DFT results

formula	symmetry	system	theory	V/N [Å^3/atom]	experiment
Ta$_5$Ni$_2$Ge$_3$ (tantalum nickel germanide)	P1	-	DFT-r2SCAN	15	-
HgBF$_4$	P3m1	-	DFT-r2SCAN	14	-
GeC$_4$F$_3$	P2	no spin	r2SCAN+rVV10	12	-
Nb3S5	P1	-	DFT-PBE	18	-
RbAgMnI$_4$ (rubidium silver manganese iodide)	I$\bar{4}$	-	r2SCAN+U	43	-
LaMnGe	P4/nmm	-	DFT-r2SCAN	23	-
Mn3Fe8AlS16	P2/m	-	DFT-r2SCAN	18	-
Ni$_3$SiH	Pm$\bar{3}$m	-	DFT-r2SCAN	9	-
Sr4SiI3Br	C2/m	-	DFT-r2SCAN	41	-
LiBe5H11	C2221	-	DFT-r2SCAN	8	-
Cs2RbInBr6	Fm-3m	-	r2SCAN+rVV10	39	-
Na$_2$S (sodium sulfide)	I4$_1$/acd	-	DFT-r2SCAN	22	Na2S (Fm-3m): volume = 23.39 Å³/atom (diffraction)
NaInF4	Cmmm	-	DFT-HSE06	15	-
vacancy-ordered double perovskite Cs$_2$SnCl$_6$	Fm$\bar{3}$m	-	r2SCAN+rVV10	30	volume = 30.78 Å³/atom (diffraction)
Lu-U-Rh compound LuURh$_2$	Fm$\bar{3}$m	-	DFT-r2SCAN	20	-
Hg$_2$PtF$_6$ (mercury platinum fluoride)	R$\bar{3}$	-	r2SCAN+rVV10	15	-
Mn2ZnAs4	Fd-3m	-	DFT-r2SCAN	20	-
GdWB$_2$ (gadolinium tungsten boride)	C2/m	-	DFT-r2SCAN	13	-
Fe$_4$AlCr$_3$O$_{12}$ (iron aluminum chromium oxide)	R32	-	r2SCAN+U	10	-
KNaSe (potassium sodium selenide)	Pnma	-	DFT-HSE06	28	volume = 28.00 Å³/atom (diffraction)
Zr-Cr-Ag compound Zr$_2$CrAg$_3$	Cm	-	DFT-PBE	19	-
GeAs$_2$Te$_4$	R3m	-	vdW-DF3-opt2	27	-
Nb-Ir-Be compound NbIrBe	Pnma	-	DFT-r2SCAN	13	-
CuCoMnF6	Pc	-	r2SCAN+U	12	-